Calculated properties

Ag2PdO2 (Immm), at 8 GPa by PET-OMat-S (machine-learned potential) (remark: without LO-TO splitting) → top optical phonon 479 cm⁻¹
HfTaNb2C4 (C2/m) by DFT-PBEsol → shortest distance from Nb to its first shell of neighbours 2.217 Å, longest distance from Nb to its first shell of neighbours 2.252 Å
SnGe2SiO8 (Cmmm, orthorhombic), -0.5% uniaxial strain along [100] by DFT-PBEsol → volume 9.6 Å³ per atom
CuCoNi2Al4 (Pmmm, orthorhombic), +1% uniaxial strain along [010] by DFT-PBEsol → longest distance from Cu to its first shell of neighbours 2.525 Å, mean transverse strain -0.380 %
NbMo3S8 (P-6m2, hexagonal), +0.75% uniaxial strain along [0001] by PBE+D3(BJ) → density of states within about 0.4 eV of the Fermi level 0.189 states/eV per atom
β-Ge3N4, started as P63/m by DFT-PBEsol → density 5.247 g/cm³, mean distance to the nearest neighbour 1.837 Å, lattice constant a 8.057 Å, lattice constant c 3.084 Å, shortest distance from Ge to another atom 1.835 Å [lab value: a = 8.032, c = 3.078 Å (β); Ge3N4 (rhombohedral, R-3): density = 5.25 g/cm³ (pycnometry)]
TiMoS2Se2 (P3m1), -0.5% uniaxial strain along [1-100] by PBE+D3(BJ) → volume 18.9 Å³ per atom
rhombohedral BaTiO3 (R3m, rhombohedral), -1.2% biaxial strain in the (0001) plane by DFT (LDA) → volume 12.2 Å³ per atom [lab value: unstrained BaTiO3 (R3m): volume = 12.83 Å³/atom (diffraction)]
Ti3W9Al4 (C2), +1.6% biaxial strain in the (001) plane by EAM (force field) → volume 17.4 Å³ per atom
IrRh2NiAl4 (Pmm2) by DFT-PBEsol → density 9.064 g/cm³, mean distance to the nearest neighbour 2.537 Å, lattice constant a 2.939 Å, lattice constant b 4.197 Å, lattice constant c 8.386 Å, mean distance from the Rh site to its 14 nearest neighbours 2.737 Å
MgZnSe2 (P3m1, trigonal) by DFT (LDA) → bulk modulus 58 GPa
Sm5Co2Al4 (Pbam, orthorhombic) by DFT-PBE → energy of formation -0.33 eV per atom